According to r²SCAN shifted to the HSE06 gap, LiAc(SO4)2 (P-3m1) has a RI (long-wavelength limit) of 1.64, a high-frequency dielectric constant ε∞ of 2.70, a refractive index at 589 nm of 1.65, a static electronic birefringence of 0.013, a Δn at 589 nm of 0.014 and an Abbe number (νd) of 77. At the r²SCAN shifted to the HSE06 gap level, ZnZrNb2O8 (P2) shows a RI (long-wavelength limit) of 2.20, a high-frequency dielectric constant ε∞ of 4.82, a refractive index at 589 nm of 2.26, a static electronic birefringence of 0.128, a Δn at 589 nm of 0.141 and an Abbe number (νd) of 28. According to r²SCAN+rVV10 shifted to the HSE06 gap, C15H19BBr2Fe (P-1) has a RI (long-wavelength limit) of 1.79, a high-frequency dielectric constant ε∞ of 3.19, a refractive index at 589 nm of 1.83, a static electronic birefringence of 0.074, a Δn at 589 nm of 0.112 and an Abbe number (νd) of 24. According to r²SCAN shifted to the HSE06 gap, Ba2GdRuO6 (Fm-3m) has a RI (long-wavelength limit) of 2.28, a high-frequency dielectric constant ε∞ of 5.18, a refractive index at 589 nm of 2.42, an optical absorption edge at 1 μm⁻¹ (direct transitions only) of 2.96 eV, a theoretical energy difference ΔE (absorption onset minus band gap) of 0.76 eV and an optical absorption edge at 10 μm⁻¹ (direct transitions only) of 3.00 eV. At the r²SCAN shifted to the HSE06 gap level, TlIn(SeO4)2 (C2/m) shows a RI (long-wavelength limit) of 1.78, a high-frequency dielectric constant ε∞ of 3.18, a refractive index at 589 nm of 1.82, a static electronic birefringence of 0.056, a Δn at 589 nm of 0.060 and an Abbe number (νd) of 34. According to r²SCAN+rVV10 shifted to the HSE06 gap, NpBr2Cl3 (Imm2) has a RI (long-wavelength limit) of 1.92, a high-frequency dielectric constant ε∞ of 3.68, a refractive index at 589 nm of 2.20, a static electronic birefringence of 0.268, a Δn at 589 nm of 0.532 and an optical absorption edge at 1 μm⁻¹ (direct transitions only) of 2.13 eV. When NiSO4 (Cmcm) is measured, the refractive index is 1.695 (powder, at 589 nm, least principal value, grain immersion in white light). At the r²SCAN+U+rVV10 shifted to the HSE06 gap level, nickel sulphate (P21/m) shows a RI (long-wavelength limit) of 1.72, a high-frequency dielectric constant ε∞ of 2.94, a refractive index at 589 nm of 1.73, a static electronic birefringence of 0.124, a Δn at 589 nm of 0.134 and an Abbe number (νd) of 54. In experiments on CuP2 (monoclinic, P21/c), the electronic permittivity is 10.5 (film, 300 K, spectroscopic ellipsometry). At the r²SCAN shifted to the HSE06 gap level, copper diphosphide (P21/c) shows a RI (long-wavelength limit) of 3.61, a high-frequency dielectric constant ε∞ of 13.1, a refractive index at 589 nm of 4.45, a static electronic birefringence of 0.124, a Δn at 589 nm of 0.344 and an optical absorption edge at 1 μm⁻¹ (direct transitions only) of 1.91 eV. At the r²SCAN+rVV10 shifted to the HSE06 gap level, Rb14Ba2O9 (P-3) shows a RI (long-wavelength limit) of 1.78, a high-frequency dielectric constant ε∞ of 3.17, a refractive index at 589 nm of 1.85, a static electronic birefringence of 0.004, a Δn at 589 nm of 0.006 and an optical absorption edge at 1 μm⁻¹ (direct transitions only) of 3.18 eV. At the r²SCAN+rVV10 shifted to the HSE06 gap level, K2CuNbSe4 (Fddd) shows a RI (long-wavelength limit) of 2.37, a high-frequency dielectric constant ε∞ of 5.63, a refractive index at 589 nm of 2.62, a static electronic birefringence of 0.221, a Δn at 589 nm of 0.323 and an optical absorption edge at 1 μm⁻¹ (direct transitions only) of 2.77 eV. At the r²SCAN shifted to the HSE06 gap level, Cs2Au2Hg (C2/c) shows a RI (long-wavelength limit) of 3.42, a high-frequency dielectric constant ε∞ of 11.7, a refractive index at 589 nm of 2.99, a static electronic birefringence of 0.579, a Δn at 589 nm of 1.076 and an optical absorption edge at 1 μm⁻¹ (direct transitions only) of 0.72 eV. According to r²SCAN shifted to the HSE06 gap, NaPuAs2O7 (P1) has a RI (long-wavelength limit) of 1.83, a high-frequency dielectric constant ε∞ of 3.34, a refractive index at 589 nm of 1.86, a static electronic birefringence of 0.265, a Δn at 589 nm of 0.293 and an Abbe number (νd) of 29.